First-principles data

TiMoAlC [P-3m1, no. 164] by DFT (PBEsol) -> density of states N(E) averaged over approximately E_F ± 0.2 eV 0.304 states/eV per atom, G_H 128.6 GPa, modulus of elasticity (Hill average) 309.2 GPa, C11 336.5 GPa, C12 76.66 GPa, C13 105.5 GPa
Pt3SSe5 [P3m1, no. 156] by vdW-DF-cx -> density of states N(E) averaged over approximately E_F ± 0.4 eV 0.242 states/eV per atom
K2AgAs [Cmcm, no. 63], Sn dopant on an As site, 12.5% Sn doping by TPSS -> total spin moment m_s of the cell 1 μB, largest local spin magnetic moment μ_spin 0.337 μB
NaGa4 [I4/mmm, no. 139] by DFT (PBEsol) -> density of states N(E) averaged over approximately E_F ± 0.4 eV 0.235 states/eV per atom
Au [Fm-3m], (001) surface, 4.1 Å film by DFT (PBEsol) -> E_surf 1.2 J/m2 [lab value: Au (Fm-3m): mean surface energy 1.4 J/m² (solid-vapor)]
SrSnS3 [Pnma, no. 62] by DFT (PBEsol) -> calculated E_gap 0.7 eV
CaAl2Ge2 [P-3m1], (11-20) surface, 8.4 Å film by revPBE+D3(BJ) -> ionisation energy 3.8 eV
ordered Hf0.5Zr0.25Ti0.25O2 [Pmm2, no. 25] by DFT (PBE) -> volume per atom 20 Å³/atom
(010)-oriented BiSeI surface [Pnma, no. 62], 4.2 Å thick by DFT-LDA -> ionisation energy 6.3 eV [lab value: BiSeI (Pnma): ionisation energy 6.3 eV (approximate, BiOI contamination on sample surface)]
(110)-oriented InSb surface, 6.9 Å thick by DFT (PBEsol) -> ionisation energy 4.6 eV [lab value: ionisation energy 4.77 eV (single crystal, (110) face, photoelectric threshold)]
InGaO3 [R-3] by HSE06@PBE -> calculated E_gap 2.9 eV [lab value: InGaO3 (β-Ga2O3 type, C2/m): band gap 3.3 eV (approximate)]
(010)-oriented ordered LiCl0.75Br0.25 surface [C2/m, no. 12], 3.6 Å thick by DFT (PBEsol) -> film thickness measured between the outermost atomic centers 2.738 Å
ordered Ge0.5Si0.5O2 [P21/c, no. 14], In dopant on a Si site, 16.7% In doping by DFT (PBEsol) -> cell parameter a 5.214 Å, b lattice parameter 4.372 Å, c-axis length 5.221 Å, ⟨d⟩ from the doped site to its 6 NNs 2.066 Å, volume change per atom 5.063 %
AuHO2 [Pmn21, no. 31], nanosheet, 5-layer slab by DFT-LDA (remark: doubtful) -> EA 5.8 eV
(110)-oriented zinc-blende Si0.5Ge0.5 surface, H-terminated 3.9 Å slab by revTPSS (remark: doubtful: it includes the strain energy of another functional's geometry) -> γ (relative to bulk and molecular H2) 0.228 J/m2
GaAlO3 [R32, no. 155], F dopant on an O site (site 2 of 2), 8.33% F doping by DFT (PBE) -> cell parameter a 5.001 Å, c-axis length 13.55 Å, ⟨d⟩ from the doped site to its 4 NNs 2.253 Å, volume change per atom 4.827 %
CdCl2 [R-3m], sheet, 1 layer by r2SCAN meta-GGA -> EA 3.7 eV
CsCl-type LiHg [Pm-3m, no. 221], neutral interstitial H, 32 atoms/cell by AM05 -> density of states N(E) averaged over approximately E_F ± 0.4 eV 0.279 states/eV per atom
MgAlInS4 [Imma, no. 74] by PET-OMAD-S (machine-learned potential) -> heat of formation -1.0 eV/atom
ordered Ta0.5Nb0.5AsO5 [Pm, no. 6], neutral vacant O site (site 1 of 10), 28 atoms/cell by HSE06 hybrid DFT -> calculated width of the largest electronic gap close to E_F 3.587 eV, calculated ε(lowest unoccupied) − ε(highest occupied) 3.587 eV
NbSi2, (0001) thin film, ~9 Å thick, outermost Nb replaced by Ti by DFT (PBEsol) -> average nearest-neighbor distance 2.559 Å, vertical distance between the top and bottom atoms 6.588 Å, first-neighbor distance from a substitutional site to the film's host atoms 2.559 Å
NaLiC2 [C2], neutral H interstitial, 24-atom cell, from the pure elements by r2SCAN meta-GGA (remark: doubtful: it includes the strain energy of another functional's geometry) -> E_f 2.1 eV
BaSrZrSnO6 [I-4, no. 82] by DFT (PBE) (remark: doubtful) -> hole effective mass m_h* harmonically averaged over directions 2.435 m_0
NbMoS4 [Cm] by DFT-LDA (remark: doubtful) -> density of states N(E) averaged over approximately E_F ± 0.4 eV 0.441 states/eV per atom
AlFeCoNi [I4/mmm, no. 139] by EAM (force field) -> bulk modulus B 137 GPa
AgAuF4 [I4/mcm, no. 140] by DFT-LDA (remark: doubtful: it includes the strain energy of another functional's geometry) -> heat of formation -1.2 eV/atom
Ge3C [P63mc, no. 186], neutral vacant Ge site (next to 3 C), 32-atom cell, Ge-rich growth conditions by r2SCAN meta-GGA (remark: doubtful: it includes the strain energy of another functional's geometry) -> E_f 0.2 eV
MoTe2 [P21/m], sheet, 1 layer by DFT-LDA -> work function 4.8 eV [lab value: MoTe2 (1T' (monoclinic), P21/m): work function 4.5 eV (film, UPS)]
HfO2 [Pca21, no. 29] by MACE-MPA-0 (machine-learned potential) -> volume per atom 11 Å³/atom [lab value: HfO2 (P21/c): volume 11.53 Å³/atom (diffraction)]
GaAl2Sb3 [P3m1, no. 156] by HSE06@PBE -> calculated width of the largest electronic gap close to E_F 1.150 eV, calculated ε(lowest unoccupied) − ε(highest occupied) 1.150 eV
orthorhombic GeS [Pnma] by GLLB-SC -> calculated E_gap 1.8 eV [lab value: band gap 1.59 eV (single crystal, room-temperature absorption)]
NbAsP, (100) thin film, roughly 8 angstroms thick, using the ordered phase's crystallographic axes by DFT-LDA (remark: doubtful) -> work function 3.9 eV